Computed values

Task: estimate the PBEsol result for KScZr2O6 in I-42m.
Answer: calculated band gap Eg 3.11 eV

Task: estimate the GW (G₀W₀@PBE) result for ordered In0.5Al0.5P in P-4m2 (+0.8% biaxial strain in the (001) plane).
Answer: calculated band gap Eg 2.24 eV
In experiments on In0.5Al0.5P (alloy, F-43m), the smallest direct gap is 2.69 eV (film, 5 K).